Computed values

crystal  symmetry  system  measured  functional  remark  lattice thermal conductivity in the c direction at 300 K [W/(m·K)]
bismuth scandate  R3c  -  -  DFT-r2SCAN  doubtful  3.592
GeSi2  I41/amd  external pressure of 1.5 GPa  -  DFT-PBEsol  doubtful: two programs disagree under PBEsol  45.72
SnHfSe4  P-3m1  superlattice, 2/2 stacking  -  rVV10  doubtful  0.728
ordered In0.5Ga1.5O3  R-3  -  -  DFT-PBEsol  doubtful  4.829
AlIn5As6  P-4m2  -  -  DFT-r2SCAN  doubtful: two programs disagree under PBEsol  12.22
PdO2  P-3m1  -  -  rev-vdW-DF2  doubtful: two programs disagree under rev-vdW-DF2  4.690
TiSi4C5  P3m1  -  -  DFT-r2SCAN  doubtful  40.24
ordered Ga0.25Al0.75N  R3m  -  -  DFT-PBEsol  doubtful  57.35
wurtzite zinc telluride  -  -  ZnTe (F-43m): thermal conductivity 18 W/(m K) (300 K)  DFT-r2SCAN  doubtful: two programs disagree under PBEsol  17.59
In2ZnGeN4  I-42m  -  -  DFT-r2SCAN  doubtful  39.45
MgHgSn2As4  I-4  -  -  DFT-r2SCAN  doubtful  2.553
CuSiSbS  R3m  -  -  DFT-r2SCAN  doubtful  8.679
PtO2  P63mc  -  -  rev-vdW-DF2  doubtful  3.334
YTlSTe  R3m  -  -  DFT-r2SCAN  doubtful: two programs disagree under PBEsol  0.770
ZrSiC2  P3m1  external pressure of 7.5 GPa  -  DFT-PBEsol  doubtful: two programs disagree under PBEsol  17.07
Föppl-structure lithium peroxide  -  -1% uniaxial deformation along [11-20]  -  DFT-PBEsol  doubtful  5.095